Computed values

Formula  Symmetry  System  Method  Result  experimental value
trigonal GaSiO3  P-31m  -  r²SCAN+D3(BJ)-ATM  mean electronic dielectric constant ε_∞ 3.295; orientationally averaged refractive index in the long-wavelength limit 1.815; double refraction (n_e − n_o) 0.064  -
tetragonal NiPt2Fe  P4/mmm  +0.5% biaxial strain in the (001) plane  DFT (PBEsol)  density of electronic states g(E) within roughly 0.2 eV on either side of the Fermi level 0.884 states/eV per atom; average Fermi velocity 3.250 10⁵ m/s; degree of spin polarisation around E_F -55.06 %; largest single-site spin moment (m_max) 3.175 μB; energy difference ΔE with respect to the unstrained lattice 0.676 meV atom⁻¹; half-trace of the in-plane stress tensor (compression negative) 1.612 GPa  -
monoclinic YHOSe  P2_1/m  -  HSE06 hybrid DFT  lowest optical-branch frequency at the BZ center (negative for an imaginary mode) 94.91 cm⁻¹  -
monoclinic Ge4Si3C  Pm  -3.6% biaxial strain in the (100) plane  DFT (PBEsol)  lowest optical-branch frequency at the BZ center (negative for an imaginary mode) 41.40 cm⁻¹  -
trigonal ordered Rb0.5K2.5P  P3m1  +1.5% biaxial strain in the (0001) plane  HSE06 hybrid DFT  lattice parameter along the a axis 5.801 Å; unit-cell edge length c 10.17 Å; density 1.921 g/cm³; nearest-neighbor distance averaged over all atoms 3.334 Å; d_min(K–first shell) 3.277 Å; longest K bond length in the first coordination shell 3.795 Å  -
trigonal SnMgPbS3  P3m1  on the lattice of PbCdSnS3  HSE03  computed direct gap E_g,dir 0.743 eV  -
Cu2HgGeSe3Te  Cm  -  r2SCAN meta-GGA  ΔH_f -0.25 eV/atom  -
tetragonal Al2GaP3  I-4m2  +2% biaxial strain in the (001) plane  DFT (PBEsol)  cell volume per atom 20.7 A^3/atom  -
Mg2AgInTe4  I-42m  -  r²SCAN+D4  cell volume per atom 33.5 A^3/atom  -
KNbO3  P4mm  -  optB88-vdW  lowest optical-branch frequency at the BZ center (negative for an imaginary mode) -129.8 cm⁻¹  -
rhombohedral CdB  R-3m  on the lattice of MgB  DFT (PBEsol)  basal-plane ρ_e-ph at 300 K 6.531 μΩ-cm; phonon resistivity ρ_ph parallel to c at T = 300 K 6.560 μΩ-cm; λ_ep 0.817; electron MFP at 300 K 16.37 nm  -
tetragonal lanthanum vanadate  I4_1/amd  -  PET-MAD-S 1.6+D3(BJ) (machine-learned potential)  cell volume per atom 15.0 A^3/atom  LaVO4 (P21/c): volume 13.91 Å³/atom (diffraction)
cubic RhAgRb2F6  Fm-3m  -  r2SCAN meta-GGA  cell volume per atom 16.3 A^3/atom  -
tetragonal VTi3C2N2  P4mm  -  PET-OMAD-S (machine-learned potential)  cell volume per atom 9.3 A^3/atom  -
Heusler GaFe2Cr  -  -  PET-OMat-S (machine-learned potential)  lowest optical-branch frequency at the BZ center (negative for an imaginary mode) 180.4 cm⁻¹  -
tetragonal Co2LaSrN2  P-4m2  -  DFT (PBEsol)  density of electronic states g(E) within roughly 0.2 eV on either side of the Fermi level 0.516 states/eV per atom; polycrystalline shear modulus in the Voigt-Reuss-Hill approximation 55.56 GPa; Young's modulus (Voigt–Reuss–Hill average) 145.5 GPa; second-order elastic constant C11 313.1 GPa; second-order elastic constant C12 47.35 GPa; second-order elastic constant C13 66.85 GPa  -